RbMgIrCl6 (#149), neutral hydrogen interstitial (H(i)), 27-atom supercell by HSE06 => computed largest energy gap near the Fermi level 1.821 eV, computed energy gap between occupied and unoccupied states 1.599 eV, net magnetic moment of the simulation cell (spin only) 1 Bohr magnetons, highest spin magnetic moment among all atomic sites 0.669 Bohr magnetons
TaWSSe3 (#164), neutral sulfur vacancy defect (v(S)), 36-atom supercell by HSE06 => density of electronic states g(E) within roughly 0.4 eV on either side of the Fermi level 0.291 states/eV per atom
Au2Cu3In (#189) by HSE06 => density of electronic states g(E) within roughly 0.2 eV on either side of the Fermi level 0.279 states/eV per atom
PbZnO2 (#99), isolated sheet, 1-layer-thick film by HSE06@PBE (remark: doubtful) => E_vac − E_VBM 5.29 eV
ZrPd2Sb (#194), neutral antimony on the palladium site (Sb(Pd)), 32-atom supercell by r2SCAN => average outward breathing displacement of the defect's nearest neighbours 0.140 Å, maximum atomic displacement in the host lattice 0.388 Å
hexagonal barium dibromide (#189), (10-10) surface plane, slab thickness = 21.9 Å by PBEsol => E_vac − E_VBM 6.52 eV
In2Ga2P3As (#8), (010) surface plane, slab thickness = 4.0 Å by HSE06 => mean distance to the closest neighbouring atom 2.360 Å, vertical distance between the film's topmost and bottommost nuclei 2.575 Å, separation of the closest pair of atoms 2.295 Å
A15 Mo3Al (Pm-3n), Pd substituting for Al, 1 in 8 by r2SCAN => energy of substitution 1.61 eV
TiCo2Se3 (P21/m), sheet, 2 layers by r²SCAN+rVV10 => cleaving energy 0.34 J/m^2
zirconium tritelluride (#11) by HSE06+D3(BJ) => density of electronic states g(E) within roughly 0.2 eV on either side of the Fermi level 0.192 states/eV per atom
Mn3ReO6 (P21/c), (010) surface, 10.5 Å film by PBEsol (remark: not the ground state; doubtful: the cell isn't fully relaxed) => density of electronic states g(E) within roughly 0.2 eV on either side of the Fermi level 0.171 states/eV per atom, DOS spin polarization near E_F 93.23 %, highest spin magnetic moment among all atomic sites 3.950 Bohr magnetons
In4P3Sb (#1), neutral indium vacancy defect (v(In)) (site 3 of 4), 32-atom supercell, elemental reference states by r2SCAN => ΔE_f 2.71 eV
Cd2Hg2Se3Te (#156), antimony substituting for selenium (Sb(Se)) (next to 1 Cd and 3 Hg), 1-in-12 replacement by r2SCAN => unit cell dimension a 4.425 Å, length of lattice vector c 14.63 Å, average distance from the impurity site to the 4 nearest atoms 2.726 Å, change in average atomic volume 0.819 %
silver(I) chloride (#136), (110) surface plane, slab thickness = 12.5 Å by HISS (remark: doubtful: it includes the strain energy of another functional's geometry) => surface energy 0.18 J/m^2
Sc5BiTe4 (#71), (010) surface plane, slab thickness = 11.7 Å by r2SCAN => density of electronic states g(E) within roughly 0.2 eV on either side of the Fermi level 0.666 states/eV per atom
fcc palladium, substitutional yttrium impurity (Y(Pd)), 1-in-27 replacement by r2SCAN => density of electronic states g(E) within roughly 0.4 eV on either side of the Fermi level 1.489 states/eV per atom
Sr2CaAu (#62), (010) surface plane, slab thickness = 10.3 Å by r2SCAN => work function 2.58 eV
Ba2LaRuO6 (#148), bromine substituting for oxygen (Br(O)), 1-in-18 replacement by r²SCAN+D3(BJ) (remark: not the ground state) => net magnetic moment of the simulation cell (spin only) 8 Bohr magnetons, highest spin magnetic moment among all atomic sites 1.739 Bohr magnetons
trivanadium tetrasulfide (#12) by r2SCAN (remark: not the ground state; doubtful: it includes the strain energy of another functional's geometry) => formation enthalpy -1.20 eV/atom
Ti3Ag3S8 (#166), neutral silver vacancy defect (v(Ag)) (6-fold site), 28-atom supercell, elemental reference states by HSE06 (remark: doubtful: it includes the strain energy of another functional's geometry) => ΔE_f 0.70 eV
Ag2CdSiS3Te (#8) by r²SCAN+SOC (remark: doubtful: it includes the strain energy of another functional's geometry) => formation enthalpy -0.47 eV/atom
AuAg4In (C2/m), (100) surface, 8.7 Å film by r2SCAN (remark: doubtful: the k-mesh, or the interpolation on it, may be too coarse) => work function 4.23 eV
Rb2LiAlF6 (P-3m1), (11-20) surface, 8.8 Å film by sX-LDA => E_vac − E_VBM 9.58 eV
vacancy-ordered double perovskite Rb2SnCl6 (Fm-3m) by GW (G0W0@PBEsol) => computed E_gap 5.01 eV [experiment: optical gap = 4.42 eV (powder, diffuse reflectance)]
RuIr2Co2 (#164) by PBEsol+SOC => magnetization M 0.65 Bohr magnetons per atom
SrCF (#12), (010) surface plane, slab thickness = 4.1 Å by LDA => conduction band minimum below the vacuum level 1.48 eV
Ag2ClBr (Fmm2), (010) surface, 17.7 Å film by PBEsol+D3(BJ) (remark: doubtful: it includes the strain energy of another functional's geometry) => surface energy 0.18 J/m^2
Pd3AuSn2Sb6 (#148), neutral antimony on the tin site (Sb(Sn)), 24-atom supercell, elemental reference states by SevenNet-0 (machine-learned potential) => ΔE_f -0.02 eV
1T-TiS2 (P-3m1), F substituting for S, 1 in 18 by r²SCAN+rVV10 => unit cell dimension a 3.384 Å, length of lattice vector c 5.777 Å, average distance from the impurity site to the 3 nearest atoms 2.196 Å, change in average atomic volume -0.915 %
Sc10Ge4N3 (#139), neutral germanium vacancy defect (v(Ge)) (12-fold site), 34-atom supercell, elemental reference states by OFR2 (remark: doubtful: it includes the strain energy of another functional's geometry) => ΔE_f 3.81 eV
BaPt4Si4 (#87), (001) surface plane, slab thickness = 6.9 Å by r²SCAN+SOC (remark: doubtful: it includes the strain energy of another functional's geometry) => surface energy 1.14 J/m^2
Ca2Ir3RhP4 (#21), tellurium substituting for phosphorus (Te(P)) (site 1 of 3), 1-in-12 replacement by r²SCAN+SOC => density of electronic states g(E) within roughly 0.4 eV on either side of the Fermi level 0.431 states/eV per atom